DFT results

Q: What does PET-OMat-S (machine-learned potential) give for VTaNb2N4 (space group P-6m2) (P-6m2 order with 9% unlike pairs)?
A: The volume is 10.5 Å^3/atom.

As measured, unstrained Li2O (Fm-3m) has a volume of 8.18 Å³/atom (diffraction).
Q: What does SevenNet-l3i5 (machine-learned potential) give for Li2O (space group Fm-3m) (+2.4% biaxial strain in the (001) plane)?
A: The volume is 8.8 Å^3/atom.